DFT results

AuPSe$_{4}$ (P$\bar{1}$); r²SCAN+D3(BJ); lattice constant a: 6.010 Å; b: 7.309 Å; cell parameter along the c axis: 8.074 Å; crystal density: 5.255 g/cm^3; average distance from each atom to its closest neighbor: 2.255 Å; mean interatomic distance between phosphorus and its 4 nearest neighbouring atoms: 2.211 Å
Ag$_{5}$Cu$_{4}$ (I4/mmm); DFT-r2SCAN (remark: doubtful: two programs disagree under PBEsol); lattice constant a: 8.537 Å; average of the 12 shortest interatomic distances from the Ag site: 2.772 Å
SrMg$_{4}$ (I4/m); DFT-r2SCAN; lattice constant a: 7.226 Å; cell parameter along the c axis: 5.377 Å; crystal density: 2.186 g/cm^3; average distance from each atom to its closest neighbor: 3.000 Å
hexagonal diamond tin, -1% biaxial strain in the (0001) plane; DFT-r2SCAN; lattice constant a: 4.584 Å; cell parameter along the c axis: 7.659 Å; crystal density: 5.658 g/cm^3; average distance from each atom to its closest neighbor: 2.822 Å; shortest bond length from Sn to its first coordination sphere: 2.822 Å; maximum distance from Sn to its first-shell neighbors: 2.849 Å [experiment: unstrained Sn (β (white, body-centred tetragonal), I41/amd): density = 7.29 g/cm³]
MgCd$_{3}$Hg$_{2}$S$_{6}$ (P3m1); DFT-HSE06; lattice constant a: 4.155 Å; cell parameter along the c axis: 20.22 Å; crystal density: 5.246 g/cm^3; average distance from each atom to its closest neighbor: 2.527 Å; shortest bond length from Mg to its first coordination sphere: 2.455 Å; maximum distance from Mg to its first-shell neighbors: 2.497 Å
BeHg4Se5 (I-4); DFT-r2SCAN; lattice constant a: 9.395 Å; cell parameter along the c axis: 5.987 Å; crystal density: 7.581 g/cm^3; average distance from each atom to its closest neighbor: 2.458 Å; shortest bond length from Hg to its first coordination sphere: 2.661 Å; maximum distance from Hg to its first-shell neighbors: 2.704 Å
Na$_{2}$ZnSiTe$_{4}$ (I$\bar{4}$); DFT-r2SCAN; lattice constant a: 7.160 Å; cell parameter along the c axis: 10.26 Å; crystal density: 4.105 g/cm^3; average distance from each atom to its closest neighbor: 2.691 Å; mean interatomic distance between sodium and its 4 nearest neighbouring atoms: 3.141 Å
In$_{4}$Ga$_{2}$As$_{3}$Sb$_{3}$ (P3m1); DFT-r2SCAN; lattice constant a: 4.381 Å; cell parameter along the c axis: 21.59 Å; crystal density: 5.502 g/cm^3; average distance from each atom to its closest neighbor: 2.641 Å
Y$_{2}$ScInN$_{4}$ (I4/mmm); DFT-r2SCAN; lattice constant a: 4.753 Å; cell parameter along the c axis: 9.541 Å; crystal density: 6.066 g/cm^3; average distance from each atom to its closest neighbor: 2.329 Å; shortest bond length from N to its first coordination sphere: 2.248 Å; maximum distance from N to its first-shell neighbors: 2.523 Å
CuInSn (P4$_{2}$/mmc); DFT-r2SCAN; lattice constant a: 4.487 Å; cell parameter along the c axis: 6.363 Å; crystal density: 7.702 g/cm^3; average distance from each atom to its closest neighbor: 2.750 Å; mean interatomic distance between indium and its 4 nearest neighbouring atoms: 2.750 Å
AgAlSiSe$_{4}$ (I$\bar{4}$); DFT-HSE06; lattice constant a: 5.842 Å; cell parameter along the c axis: 10.23 Å; crystal density: 4.554 g/cm^3; average distance from each atom to its closest neighbor: 2.360 Å
2H-SiC (P63mc), +1.2% uniaxial strain along [1-100]; DFT-r2SCAN; lattice constant a: 3.101 Å; cell parameter along the c axis: 5.043 Å; crystal density: 3.194 g/cm^3; average distance from each atom to its closest neighbor: 1.887 Å; shortest bond length from Si to its first coordination sphere: 1.887 Å; maximum distance from Si to its first-shell neighbors: 1.898 Å [experiment: unstrained SiC (2H (wurtzite), P63mc): a = 3.08, c = 5.05 Å; unstrained SiC (2H wurtzite, P63mc): density = 3.2 g/cm³ (single crystal, X-ray density, X-ray diffraction)]
GeBiTe$_{2}$Se (C2); r²SCAN+D3(BJ); lattice constant a: 7.210 Å; b: 12.38 Å; cell parameter along the c axis: 7.240 Å; crystal density: 6.327 g/cm^3; average distance from each atom to its closest neighbor: 2.584 Å; angle β between the conventional lattice vectors a and c: 90.21 °
WSi (P4/nmm); DFT-r2SCAN; lattice constant a: 3.167 Å; cell parameter along the c axis: 5.578 Å; crystal density: 12.58 g/cm^3; average distance from each atom to its closest neighbor: 2.567 Å
CaSn2 (P-3m1), +3% uniaxial strain along [11-20]; DFT-r2SCAN; lattice constant a: 4.471 Å; cell parameter along the c axis: 5.194 Å; crystal density: 5.020 g/cm^3; average distance from each atom to its closest neighbor: 3.007 Å; shortest bond length from Ca to its first coordination sphere: 3.250 Å; maximum distance from Ca to its first-shell neighbors: 3.267 Å
Sb2S2Se (R-3m); HSE06+D3; lattice constant a: 3.915 Å; cell parameter along the c axis: 28.66 Å; crystal density: 5.061 g/cm^3; average distance from each atom to its closest neighbor: 2.714 Å; shortest bond length from S to its first coordination sphere: 2.652 Å; maximum distance from S to its first-shell neighbors: 2.652 Å
MgZnO$_{2}$ (I4$_{1}$/amd), at 2.5 GPa; DFT-r2SCAN; lattice constant a: 4.209 Å; cell parameter along the c axis: 8.475 Å; crystal density: 5.383 g/cm^3; average distance from each atom to its closest neighbor: 2.085 Å; shortest bond length from Mg to its first coordination sphere: 2.079 Å; maximum distance from Mg to its first-shell neighbors: 2.105 Å
In4Al2AsSb5 (P3m1), -2% biaxial strain in the (0001) plane; DFT-r2SCAN; lattice constant a: 4.406 Å; cell parameter along the c axis: 22.25 Å; crystal density: 5.313 g/cm^3; average distance from each atom to its closest neighbor: 2.689 Å; shortest bond length from As to its first coordination sphere: 2.637 Å; maximum distance from As to its first-shell neighbors: 2.679 Å
GeSiO$_{4}$ (I4$_{1}$md), -1% uniaxial strain along [110]; DFT-r2SCAN; lattice constant a: 6.065 Å; cell parameter along the c axis: 5.552 Å; crystal density: 5.358 g/cm^3; average distance from each atom to its closest neighbor: 1.784 Å; shortest bond length from O to its first coordination sphere: 1.760 Å; maximum distance from O to its first-shell neighbors: 1.872 Å
InGa$_{3}$N$_{3}$As (Cm), +1% biaxial strain in the (010) plane; DFT-r2SCAN; lattice constant a: 11.40 Å; b: 3.441 Å; cell parameter along the c axis: 6.165 Å; crystal density: 6.145 g/cm^3; average distance from each atom to its closest neighbor: 2.045 Å; shortest bond length from As to its first coordination sphere: 2.342 Å
AgAl$_{3}$As$_{2}$Te$_{2}$ (P$\bar{4}$m2); DFT-r2SCAN; lattice constant a: 4.139 Å; cell parameter along the c axis: 12.40 Å; crystal density: 4.641 g/cm^3; average distance from each atom to its closest neighbor: 2.555 Å
h-TiAl$_{2}$, -2% biaxial strain in the (100) plane; DFT-r2SCAN; lattice constant a: 3.963 Å; b: 11.83 Å; cell parameter along the c axis: 3.911 Å; crystal density: 3.688 g/cm^3; average distance from each atom to its closest neighbor: 2.699 Å; shortest bond length from Al to its first coordination sphere: 2.692 Å [experiment: TiAl2 (Cmmm): a = 3.959, b = 12.094 Å (diffraction, on the paper's own axes); unstrained TiAl2 (I41/amd): density = 3.512 g/cm³ (X-ray density)]
Al2B3N5 (I-4m2), at 8 GPa; DFT-r2SCAN; lattice constant a: 2.718 Å; cell parameter along the c axis: 19.93 Å; crystal density: 3.529 g/cm^3; average distance from each atom to its closest neighbor: 1.667 Å; shortest bond length from N to its first coordination sphere: 1.608 Å; maximum distance from N to its first-shell neighbors: 1.803 Å
CdSnBi2 (I-42d); DFT-r2SCAN; lattice constant a: 6.768 Å; cell parameter along the c axis: 13.36 Å; crystal density: 7.048 g/cm^3; average distance from each atom to its closest neighbor: 2.911 Å; mean interatomic distance between tin and its 4 nearest neighbouring atoms: 2.931 Å